Computed values

At the Stillinger-Weber (force field) level, wurtzite cadmium telluride shows a volume per atom of 34.0 A^3/atom. Experiment gives CdTe (F-43m) a volume of 34.01 Å³/atom (diffraction).
According to HSE, the (110) face of Ir2Co3 (I4/mmm, #139) (3.7 Å film) (remark: doubtful: it includes the strain energy of another functional's geometry) has a surface energy of 2.40 J/m2.
According to TPSS, Sc2GeO2 (I4/mmm, #139) has a calculated bandgap of 0.00 eV.
At the SevenNet-l3i5 (machine-learned potential) level, In_Al in Co2Al2Si (P-3m1, #164) (1 in 12) shows a substitutional energy of 1.19 eV.
According to GGA-PBEsol, a (001) surface slab of La4GeSb (about 9 Å thick (on the ordered crystal's own axes), with P for the outermost Sb) has an average distance from each atom to its closest neighbor of 2.906 angstrom, a separation of the outermost nuclei along the surface normal of 6.436 angstrom and a nearest-neighbour separation between a substitutional atom and the host film of 2.811 angstrom.
At the GGA-PBEsol level, the (101) face of Ta2Ru (P4/mmm, #123) (12.1 Å film) shows a work function Φ of 4.33 eV.
At the r²SCAN level, Ru_V in tetragonal lanthanum vanadate (1 in 6) shows a unit cell dimension a of 7.473 angstrom, a cell parameter along the c axis of 6.586 angstrom, an average distance from the impurity site to the 4 nearest atoms of 1.816 angstrom and a per-atom volume change ΔV/V_0 of 0.848 %.
At the GGA-PBEsol level, Mg2SnGeN4 (Pc, #7) shows a unit cell dimension a of 5.330 angstrom, a cell length b of 5.713 angstrom, a cell parameter along the c axis of 8.582 angstrom and an angle β between the conventional lattice vectors a and c of 128.3 deg.
According to HSE12s, the (001) face of Hf2VC3 (I4/mmm, #139) (13.3 Å film) (remark: doubtful: it includes the strain energy of another functional's geometry) has a surface energy of 1.59 J/m2.
At the r2SCAN+SOC level, Pd2Sn3 (P6_3/mmc, #194) shows a volume per atom of 21.5 A^3/atom.
According to r²SCAN, the (100) surface of YCoSn (Pnma) (7.2 Å film) has an average DOS within approximately ±0.2 eV of the Fermi level of 0.534 states/eV per atom.
At the r²SCAN level, Sb_Si in Y5Si3 (P6_3/mcm, #193) (1 in 12) shows a substitutional energy of -0.83 eV.
According to r²SCAN, the (11-20) face of LaGa2Ge2 (P-3m1, #164) (8.8 Å film) has a work function Φ of 3.71 eV.
At the HSE level, Ru_Ni (site 1 of 3) in Pt5Ni3Si8 (Pm, #6) (1 in 6) (remark: doubtful: it includes the strain energy of another functional's geometry) shows a substitutional energy of -0.84 eV.
According to r²SCAN, MnAgZn (P4/nmm, #129) has an average DOS within approximately ±0.2 eV of the Fermi level of 0.518 states/eV per atom.
According to HSE, V_Ga^0 (next to 4 N) in Ga3N2P (I-4m2, #119) (30-atom cell) has a calculated max. energy gap near E_F of 0.924 eV and a calculated electronic gap between occupied and empty levels of 0.000 eV.